formula  space group  system  theory  remark  result  experiment
Cd2ZnTe3  P3m1  -  DFT (PBE)  -  average volume per atom 34.1 Å^3/atom  -
ScGaY2N4  Pm  -  DFT (PBEsol)  -  transverse wave speed c_T in a polycrystalline solid 2.863 km s⁻¹; θ_D from elastic constants 389.3 K  -
K2NaAlAs2  Ibam  (010) surface plane, 7.6-Å-thick slab  r2SCAN meta-GGA  -  EA 0.97 eV  -
Sc2InN3  Immm  (010) surface plane, 6.8-Å-thick slab  DFT (PBEsol)  -  EA 3.00 eV  -
r-BN  R3m  2D sheet, 2-layer-thick film  r²SCAN+rVV10  -  harmonic mean of the directional hole effective masses 1.440 m_e  -
RhNiAs  P4/nmm  -  SevenNet-l3i5 (machine-learned potential)  -  formation energy per atom -0.42 eV/atom  -
TiPI  P3m1  sheet, 2 layers  HSE06 hybrid DFT  doubtful: the step to a band edge, which was taken from another method's bands, may not hold here  calculated minimum vertical band gap 0.651 eV  -
Al5As4Sb  I-4m2  neutral As vacancy (site 2 of 2), 30-atom cell, from the pure elements  DFT (PBE)  doubtful: it includes the strain energy of another functional's geometry  formation enthalpy 3.92 eV  -
SnSi3S4Se4  -  2D sheet  r2SCAN meta-GGA  doubtful  EA 5.65 eV  -
As2Te3  C2/m  -  HSE06 hybrid DFT  -  calculated bandgap 0.51 eV  band gap = 1.0 eV (298 K)
GeBiSbTe4  R3m  2D sheet, 2-layer-thick film  HSE06 hybrid DFT  doubtful  ionization potential 4.88 eV  -
BiNbO4  P2/c  -  MACE-MPA-0+D3(BJ) (machine-learned potential)  -  average volume per atom 13.3 Å^3/atom  BiNbO4 (P-1): volume = 13.55 Å³/atom (diffraction)
HfN  P63/mmc  (10-10) surface, 13.6 Å film  DFT (PBE)  -  average nearest-neighbor distance 2.240 Å; height difference between the highest and lowest nuclei in the film 12.32 Å; shortest interatomic contact 2.185 Å  -
AgCuAl3  P3m1  -  DFT (PBEsol)  -  a-axis lattice constant 4.224 Å; cell length c 5.197 Å; calculated density 5.218 g/cm^3; average nearest-neighbor distance 2.506 Å; shortest interatomic contact 2.465 Å  -
BaSeO3  P21/m  -  DFT (PBEsol)  -  calculated density 5.155 g/cm^3; average nearest-neighbor distance 1.924 Å; a-axis lattice constant 4.645 Å; cell length b 5.642 Å; cell length c 6.793 Å; conventional unit cell angle β 107.0 deg  a = 4.677, b = 5.645, c = 6.851 Å (single crystal, single-crystal X-ray diffraction, on the paper's own axes)
Zn2SeTe  R3m  (11-20) surface plane, 6.2-Å-thick slab  DFT (PBEsol)  -  ionization potential 5.40 eV  -
Ga2AlAs3  P3m1  (11-20) surface, 4.0 Å film  DFT (PBEsol)  -  average nearest-neighbor distance 2.407 Å; height difference between the highest and lowest nuclei in the film 2.526 Å; shortest interatomic contact 2.403 Å  -
Ta3NbN4Br4  P3m1  -  SCAN  doubtful: it includes the strain energy of another functional's geometry  ΔH_mix relative to NbNBr (P3m1) and TaNBr (P3m1) 34.02 meV per atom  -
Cd5Se2Te3  Cm  (010) surface plane, 4.6-Å-thick slab  DFT (PBE)  -  ionization potential 5.54 eV  -
ScCu2  I4/mmm  Ag atom occupying a Cu lattice site (Ag_Cu), 1 out of 18  DFT (PBE)  -  a-axis lattice constant 3.327 Å; cell length c 8.427 Å; doped-site bond distance d_avg, averaged over the 10 nearest neighbours 2.789 Å; ΔV/V (per-atom volumes) 1.480 %  -
MgCr2O4  Fd-3m  -  DFT (PBEsol)  not the ground state  average volume per atom 10.3 Å^3/atom  volume = 10.33 Å³/atom (diffraction)
GaAl5As5P  Pm  -  PBE0  doubtful: it includes the strain energy of another functional's geometry  ΔH_mix relative to GaAl5As6 (Pmm2) and GaAl5P6 (Pmm2) 1.852 meV per atom  -
LaCuOS  P4/nmm  (100) surface, 4.0 Å film  DFT (PBE)  -  EA 2.92 eV  -
SrLaGaO4  I4mm  Si atom occupying a Ga lattice site (Si_Ga), 1 out of 5  revTPSS  doubtful: it includes the strain energy of another functional's geometry  substitution energy -0.80 eV  -